First-principles data

Q: What does MS2 give for Zr$_{3}$PtNiZnAl$_{3}$ (P$\bar{6}$) (remark: doubtful: it includes the strain energy of another functional's geometry)?
A: The formation energy is -0.75 eV per atom.

Q: What does HSE give for Mg4RhPd2Ag (R-3m)?
A: The density of states within about 0.2 eV of the Fermi level is 0.372 states/eV per atom.

Q: What does SevenNet-l3i5 (machine-learned potential) give for V$_{5}$MoC$_{4}$ (P4/m)?
A: The elastic constant C44 is 20.79 GPa, the Poisson's ratio (Hill average) is 0.391, the longitudinal speed of sound in a polycrystal is 6.548 km/s, the transverse speed of sound in a polycrystal is 2.775 km/s and the elastic Debye temperature is 440.0 K.

Q: What does WC give for CuAlS2 (P42/m) (remark: doubtful: it relaxed to a cell whose proportions differ from the given one's by over 8%)?
A: The electron effective mass is 0.60 electron masses.
In experiments on CuAlS2 (I-42d), the electron mass is 0.12 m_e (single crystal, exciton reflectivity analysis).

Q: What does GGA-PBEsol give for MgZrPt (P-62m)?
A: The density of states within about 0.2 eV of the Fermi level is 0.763 states/eV per atom, the shear modulus (Hill average) is 33.84 GPa, the Young's modulus (Hill average) is 93.43 GPa, the elastic constant C11 is 172.3 GPa, the elastic constant C12 is 103.8 GPa and the elastic constant C13 is 120.8 GPa.

Task: estimate the TPSS result for GeSnC$_{2}$ (P3m1).
Answer: density of states within about 0.4 eV of the Fermi level 0.100 states/eV per atom

Q: What does GGA-PBEsol give for TiPt$_{7}$ (I4/mmm)?
A: The volume is 14.9 Å³ per atom.

Task: estimate the GGA-PBEsol result for SnC$_{9}$Si$_{2}$ (P$\bar{4}$m2) (ε = +3.6% along [110], all other strain components zero).
Answer: density of states within about 0.4 eV of the Fermi level 0.061 states/eV per atom, energy relative to the unstrained cell 14.45 meV/atom and uniaxial stress, positive in tension 15.25 GPa

Q: What does PET-OMat-S (machine-learned potential) give for Pd2Cu2Sn (C2/m)?
A: The bulk modulus is 135 GPa.

Q: What does r²SCAN give for wurtzite mercury sulfide?
A: The volume is 26.2 Å³ per atom.
In experiments on HgS (F-43m), the volume is 25.05 Å³/atom (diffraction).

Q: What does r²SCAN+rVV10 give for CoAu5 (P4/mmm)?
A: The formation energy is 0.06 eV per atom.

Task: estimate the vdW-DF-C09 result for Mg$_{8}$SSe$_{7}$ (P3m1) (under biaxial strain of -4.5% in the (0001) plane, other dimensions fixed).
Answer: hole mass (harmonic mean over directions) 0.719 m_e

Task: estimate the MACE-MPA-0 (machine-learned potential) result for CoNi$_{7}$ (Fm$\bar{3}$m) ((001)-plane biaxial strain: -1.5%).
Answer: volume 10.8 Å³ per atom

Task: estimate the rev-vdW-DF2 result for HfTiTe$_{4}$ (C2/m).
Answer: volume 28.2 Å³ per atom

Q: What does LDA give for HfVSe$_{2}$Te$_{2}$ (P$\bar{3}$m1) (remark: doubtful)?
A: The density of states within about 0.2 eV of the Fermi level is 0.610 states/eV per atom.

Task: estimate the HSE06+D3 result for C$_{4}$H$_{5}$ClN$_{2}$O$_{4}$ (P2$_{1}$/c) (remark: doubtful).
Answer: hole mass (harmonic mean over directions) 9.143 m_e

Task: estimate the GGA-PBEsol result for Nb6AlPb (Pm-3).
Answer: volume 17.8 Å³ per atom

Task: estimate the HSE06+D3 result for TiZr3S4Se4 (P3m1) (-0.5% uniaxial strain along [1-100]).
Answer: mean transverse strain 0.099 %

Task: estimate the rVV10 result for C3H6N8 (P-1) (remark: doubtful: the cell isn't fully relaxed).
Answer: volume 8.5 Å³ per atom
As measured, it has a volume of 8.57 Å³/atom (150 K, diffraction).

Task: estimate the GGA-PBEsol result for Cd3Zn2STe4 (Cm).
Answer: elastic Debye temperature 193.2 K

Task: estimate the GGA-PBEsol result for Co2Cu2Ni3 (R3m) (on the lattice of Co2Pd2Ni3).
Answer: density of states within about 0.2 eV of the Fermi level 1.149 states/eV per atom, spin polarisation near the Fermi level -68.71 % and largest spin moment on one atom 1.752 μB

Task: estimate the r²SCAN+SOC result for ZrNbMo$_{2}$Cr$_{4}$C$_{4}$ (I4mm) (under an applied pressure of 2.5 GPa).
Answer: volume 11.4 Å³ per atom

Task: estimate the DD-RSH-CAM result for Al$_{5}$PAs$_{3}$Sb (C222) (C2-ordered, unlike-pair fraction 40%) (remark: doubtful: a label or description may not fit the structure that was computed).
Answer: calculated band gap 1.69 eV

Task: estimate the HSE result for Sc$_{4}$SnC$_{2}$Se (P$\bar{6}$m2) (remark: doubtful: it includes the strain energy of another functional's geometry).
Answer: formation energy -1.09 eV per atom

Task: estimate the GGA-PBEsol result for Rh$_{2}$Ni (P$\bar{3}$m1).
Answer: density 11.61 g/cm³, mean distance to the nearest neighbour 2.553 Å, lattice constant a 2.634 Å, lattice constant c 6.295 Å and mean distance from the Ni site to its 12 nearest neighbours 2.593 Å

Task: estimate the GGA-PBEsol result for A15 niobium-tin (under biaxial strain of -3% in the (110) plane, other dimensions fixed).
Answer: calculated band gap 0.00 eV
Experimentally, unstrained Nb3Sn (A15, Pm-3n) has a band gap of 0 eV (a metal, no gap).

Q: What does HISS give for NiNb$_{2}$S$_{4}$Se$_{2}$ (C2/m) (shear strain of +3.6% between the [001] and [010] directions)?
A: The density of states within about 0.2 eV of the Fermi level is 0.110 states/eV per atom.

Q: What does LDA give for SiZrTi$_{2}$O$_{8}$ (P422) (remark: doubtful: it includes the strain energy of another functional's geometry)?
A: The formation energy is -3.06 eV per atom.

Task: estimate the rVV10 result for BeZn$_{5}$Te$_{6}$ (P3m1) (remark: doubtful: it includes the strain energy of another functional's geometry).
Answer: formation energy -0.37 eV per atom

Q: What does GGA-PBEsol give for Fe2Ir3 (C2/m) (spins parallel)?
A: The density of states within about 0.4 eV of the Fermi level is 1.134 states/eV per atom, the spin polarisation near the Fermi level is 1.06 % and the largest spin moment on one atom is 2.317 μB.

Task: estimate the HSE result for InSc$_{3}$N$_{4}$ (R3m) (under biaxial strain of +3.6% in the (0001) plane, other dimensions fixed).
Answer: calculated smallest direct gap 2.542 eV

Task: estimate the GGA-PBEsol result for Ca$_{2}$MgSO$_{6}$ (Fm$\bar{3}$m) (remark: without LO-TO splitting).
Answer: highest zone-center phonon 849 cm⁻¹